First-principles data

Q: What does LDA give for the rock-salt CaTe (110) surface (6.7 Å slab)?
A: The VBM depth below vacuum is 3.8 eV.

Task: estimate the PBE result for the ordered Ga₀.₈Al₀.₂Sb (112̄0) surface in R3m (6.6 Å slab).
Answer: VBM depth below vacuum 4.6 eV

Q: What does PBE+D3(BJ) give for the ordered In₀.₅Al₀.₅P (010) surface in Cm (8.0 Å slab)?
A: The VBM depth below vacuum is 5.6 eV.

Q: What does WC give for the half-Heusler PdScSb (110) surface (8.9 Å slab)?
A: The VBM depth below vacuum is 3.7 eV.

Q: What does PBEsol give for the cuprite-type Ag₂O (111) surface (8.2 Å slab)?
A: The VBM depth below vacuum is 5.1 eV.

Q: What does HSE06 give for the (11-20) surface of ScGaO3 in R3c (10.3 Å film)?
A: The VBM depth below vacuum is 8.0 eV.

Q: What does PBE give for the (110) surface of Mg3ZnO4 in P4/mmm (4.2 Å film)?
A: The VBM depth below vacuum is 4.9 eV.

Q: What does PBEsol give for the VYO₄ (100) surface in I4₁/amd (10.7 Å slab)?
A: The VBM depth below vacuum is 7.3 eV.

Task: estimate the PBE result for a two-dimensional structure of ordered MoSe₁.₅Te₀.₅ in Cm (layer count 2) (remark: doubtful).
Answer: VBM depth below vacuum 4.5 eV

Task: estimate the PBEsol result for a two-dimensional structure of Pb₄SO₃.
Answer: VBM depth below vacuum 4.3 eV

Task: estimate the r2SCAN result for the hexagonal Na₃Sb (0001) surface in P6₃/mmc (14.3 Å slab).
Answer: VBM depth below vacuum 2.9 eV
When Na3Sb (P63/mmc) is measured, the ionisation energy is 3.1 eV (film, photoelectric threshold energy, photoemission threshold).

Task: estimate the PBE0@PBE result for a two-dimensional structure of Sn₃Ge₅S₄Se₄ in Pm (layer count 2) (remark: doubtful).
Answer: VBM depth below vacuum 5.3 eV

Task: estimate the PBE result for a two-dimensional structure of PbBrI in R3m (1 ML) (remark: doubtful).
Answer: VBM depth below vacuum 6.6 eV

Q: What does LDA give for a two-dimensional structure of CdI2-type HfSe₂ (layer count 2)?
A: The VBM depth below vacuum is 5.5 eV.

Task: estimate the HSE06 result for the (001) surface of TiO2-II in Pbcn (9.8 Å film).
Answer: VBM depth below vacuum 8.0 eV
Measurements on TiO2 (P42/mnm) find an ionisation energy of 7.36 eV (single crystal, (001) face, photoelectron spectroscopy).

Task: estimate the PBE result for the B3 AlP (110) surface (11.6 Å slab).
Answer: VBM depth below vacuum 5.7 eV

Q: What does PBE+D3 give for the SnMg₂SiN₄ (100) surface in I4̄ (9.4 Å slab)?
A: The VBM depth below vacuum is 5.0 eV.

Q: What does PBEsol give for the (11-20) surface of B2NP in P3m1 (5.8 Å film)?
A: The VBM depth below vacuum is 5.3 eV.

Q: What does PBEsol give for the (11-20) surface of InGaAsSb in P3m1 (8.6 Å film)?
A: The VBM depth below vacuum is 4.9 eV.

Task: estimate the PBE result for the ordered Ga₀.₅Al₀.₅N (112̄0) surface in P3m1 (7.9 Å slab) (remark: doubtful: the cell isn't fully relaxed).
Answer: VBM depth below vacuum 5.7 eV

Q: What does LDA give for the (010) surface of SnSi5 in Imm2 (11.9 Å film, hydrogen-capped)?
A: The VBM depth below vacuum is 4.3 eV.

Task: estimate the PW91 result for the ilmenite-type NbLiO₃ (0001) surface in R3̄ (18.9 Å slab).
Answer: VBM depth below vacuum 6.9 eV

Q: What does HSE06@PBE give for a film with its surfaces parallel to the (110) planes of GaSb (thickness ≈ 11 Å, Bi substituted for the outermost Sb)?
A: The VBM depth below vacuum is 4.4 eV.

Task: estimate the RPBE result for a two-dimensional structure of 1T-SnSe₂ (layer count 3).
Answer: VBM depth below vacuum 5.8 eV